GGA-PBEsol predicts that ZrGeO₄ (P2₁/c) has a bulk elastic modulus of 228 GPa. In experiments on ZrGeO4 (I41/a), the bulk modulus is 238 GPa (high-pressure angle-dispersive powder X-ray diffraction).
RPBE predicts that RhSi (P2₁/c) has a density of states within about 0.2 eV of the Fermi energy of 0.098 states/eV per atom.
GGA-PBEsol predicts that HfZrTiNi3Sn3 (Cm) has a volume per atom of 18.1 Å3/atom.
MACE-MPA-0 (machine-learned potential) gives ordered Cs₂SiAs₀.₅P₁.₅ (Cm) a volume per atom of 33.6 Å3/atom.
PBE+rVV10L gives NbTaBiGe₂Sb (Imm2) (remark: doubtful: it includes the strain energy of another functional's geometry) a formation energy per atom of -0.17 eV atom⁻¹.
HSE06@PBE gives the (0001) surface plane of low quartz (SiO₂) (7.3 Å film) an EA of 4.34 eV. As measured, SiO2 (amorphous) has an electron affinity of 0.9 eV (300 K, approximate).
r²SCAN+D4 predicts that a wurtzite MgTe(101̄0) slab (15.8 Å film) has a valence band maximum below the vacuum level of 6.06 eV.
r²SCAN predicts that an alpha-CrSr₂O₄(001) slab (I4/mmm) (12.7 Å film) (remark: doubtful: it includes the strain energy of another functional's geometry) has an E_surf of 0.70 J/m2.
PBE+U gives the (110) surface plane of anatase (TiO₂) (4.0 Å film) a valence band maximum below the vacuum level of 5.93 eV. When TiO2 (anatase, I41/amd) is measured, the ionisation energy is 7.3 eV (valence band maximum relative to vacuum).
r²SCAN gives Al_Si (site 1 of 2) in ordered Sn₀.₁Si₀.₄Ge₀.₅ (I4̄m2) (1 in 12) an energy of substitution of 0.13 eV.
PBE+D3(BJ) predicts that a CaGeN₂(110) slab (I4̄2d) (3.8 Å film) has an E_surf of 1.63 J/m2.
EAM (force field) predicts that a CuAl₂(110) slab (Pmmm) (6.5 Å film) has an E_surf of 1.17 J/m2.
GGA-PBEsol predicts that Cs2GeCS (P-6m2) (remark: doubtful) has a density of states within about 0.2 eV of the Fermi energy of 0.590 states/eV per atom.
GGA-PBEsol gives B_C in Zr₂HfCN₂ (P3̄m1) (1 in 4) a density of states within about 0.4 eV of the Fermi energy of 0.273 states/eV per atom.
r²SCAN gives the (010) surface of CaZrCo4Si4 (C2/m) (5.7 Å film) a vacuum work function of 4.24 eV.
GGA-PBE gives Se_I in CsCl-type RbI (Pm3̄m) (1 in 16) a unit-cell edge length a of 4.470 Å, a mean dopant-site bond length (CN = 8) of 3.805 Å and a change in cell volume per atom of -1.010 %.
GGA-PBE predicts that TiSnSiO₆ (P1) has an average bond length from Ti to its 4 closest atoms of 1.822 Å.
GGA-PBE gives ordered Li₂Se₀.₂₅S₀.₇₅ (Pm3̄m) a volume per atom of 16.2 Å3/atom.
r²SCAN predicts that VTaTi₂O₈ (P1) (remark: doubtful: it includes the strain energy of another functional's geometry) has a formation energy referenced to the Pc phases of TiVO₄ and TiTaO₄ of -75.44 meV atom⁻¹.
GGA-PBEsol gives a BN(110) slab (F4̄3m) (3.8 Å film) a calculated E_gap of 0.39 eV. In experiments on bulk BN (cubic, F-43m), the band gap is 6.4 eV.
GGA-PBE predicts that Se substituting for P in TaNbAsP (Pc) (25% Se) has a unit-cell edge length a of 4.844 Å, a lattice constant b of 4.839 Å, a c lattice constant of 6.293 Å, a mean dopant-site bond length (CN = 6) of 2.651 Å and a change in cell volume per atom of 1.366 %.
GGA-PBEsol predicts that a WC-type MoC(112̄0) slab (5.8 Å film) has a mean distance to the closest neighbouring atom of 2.078 Å, a slab thickness between the outermost nuclei of 4.128 Å and a closest atom–atom distance of 2.018 Å.
LDA gives AlMoB MAB phase (Cmcm) a density of states within about 0.4 eV of the Fermi energy of 0.222 states/eV per atom.
revPBE predicts that the (010) surface of Na2LiN3O6 (Imm2) (10.3 Å film) (remark: doubtful: it includes the strain energy of another functional's geometry) has an E_surf of 0.15 J/m2.
HSE06@PBE predicts that sapphire (Al₂O₃) has a calculated smallest direct gap of 7.679 eV. When Al2O3 (R-3c) is measured, the band gap is 8.8 eV (α (sapphire)).
LDA gives InS (P6₃/mmc) (remark: doubtful: it includes the strain energy of another functional's geometry) a formation energy per atom of -0.63 eV atom⁻¹. In the lab, InS (Pnnm) shows a formation enthalpy of -138.1 kJ/mol, or -0.7157 eV/atom (298.15 K).
GGA-PBE predicts that ordered Mg₀.₃₇₅Zn₀.₁₂₅Cd₀.₅S (Pm) (remark: doubtful: it includes the strain energy of another functional's geometry) has a formation energy referenced to the Pm phases of Mg₃Zn₅S₈ and Mg₃Cd₅S₈ of 7.185 meV atom⁻¹.
GGA-PBE gives Bi_Sb in LaSbTe (P4/nmm) (1 in 8) a unit-cell edge length a of 4.434 Å, a c lattice constant of 9.680 Å, a mean dopant-site bond length (CN = 8) of 3.339 Å and a change in cell volume per atom of 0.610 %.
GGA-PBEsol predicts that an ordered In₀.₅Ga₀.₅As₀.₅Sb₀.₅(112̄0) slab (P3m1) (6.6 Å film) (remark: doubtful: it includes the strain energy of another functional's geometry) has an E_surf of 0.52 J/m2.
PET-OMat-S (machine-learned potential) predicts that Co2Ni4P3 (Amm2) has a Debye temperature derived from elastic moduli of 438.3 K.
PBE+SOC predicts that a free-standing 2D crystal of 2H-NbS₂ (2 layers) has a vacuum work function of 6.10 eV.
SevenNet-l3i5 (machine-learned potential) gives Liᵢ⁰ in ilmenite-type TaLiO₃ (40-atom cell, from the pure elements) a ΔEf of -0.97 eV.